DFT results

1. tetragonal Li3NbO4 in I4/mmm: r2SCAN meta-GGA average volume per atom 9 A^3/atom [measured: Li3NbO4 (C2/m): volume = 9.39 Å³/atom (20 K, diffraction)]
2. rhombohedral Pt3Ni5 in R3m: MACE-MPA-0 (machine-learned potential) average volume per atom 13 A^3/atom